Simulation summary

Formula & Symmetry & System & Theory & Result & experiment \\
\hline
tantalum carbide TaC & P6$_{3}$/mmc, no. 194 & (11$\bar{2}$0) slab, 7.4 Å thick & GGA-PBE & electron work function 4.1 eV & TaC (Fm-3m): work function 3.93 eV (298 K) \\
rutile HfO$_{2}$ & - & (001) slab, 19.4 Å thick & GGA-PBE & ionization potential (IP) 5.7 eV & - \\
chalcopyrite AgAlS2 & I-42d & - & GGA-PBEsol & E$_{form}$ -0.8 eV/atom & - \\
TiOHCl & Pmm2, no. 25 & - & GGA-PBEsol & DOS near E$_{F}$ (about ±0.4 eV) 0.444 states/eV per atom; DOS spin polarization near E$_{F}$ 11.67 %; maximum spin magnetic moment on a single atom 0.833 μB & - \\
Si2GeN4 & P21/m & S substituting for N (site 4 of 4), 1 in 16 & PBE+D3(BJ) & cell spin magnetic moment 0.996 μB; maximum spin magnetic moment on a single atom 0.361 μB & - \\
antifluorite Li$_{2}$O & - & (111) slab, 10.7 Å thick & HSE06@PBE & theoretical energy band gap 4.3 eV & bulk Li2O (Fm-3m): band gap 8.0 eV (single crystal) \\
Hf$_{5}$CN$_{4}$ & I4/m, no. 87 & - & PET-OMAD-S (machine-learned potential) & volume per atom 12 A^3/atom & - \\
BN & - & O substitutional on N in a sheet, substitution level 1/16 & GGA-PBEsol & cell spin magnetic moment 1 μB; maximum spin magnetic moment on a single atom 0.073 μB & - \\
thorium chromium silicide ThCr$_{2}$Si$_{2}$ & I4/mmm, no. 139 & - & GGA-PBEsol & DOS near E$_{F}$ (about ±0.4 eV) 0.818 states/eV per atom; maximum spin magnetic moment on a single atom 1.988 μB & ordered moment 1.2 μB (for Cr, give or take 0.15, at 1.5 K, by neutron diffraction, on a powder) \\
hafnium zirconium titanium oxide Hf$_{2}$ZrTiO$_{8}$ & P$\bar{4}$2m, no. 111 & - & GGA-PBEsol & theoretical energy band gap 3.4 eV & - \\
vanadium molybdenum nitride VMoN$_{2}$ & P6$_{3}$/mmc, no. 194 & (10$\bar{1}$0) slab, 9.7 Å thick & GGA-PBE & DOS near E$_{F}$ (about ±0.2 eV) 0.582 states/eV per atom & - \\
Sn$_{2}$Si$_{4}$C$_{5}$Ge & P3m1, no. 156 & neutral H interstitial, 36-atom supercell & SCAN & DOS near E$_{F}$ (about ±0.4 eV) 0.073 states/eV per atom & - \\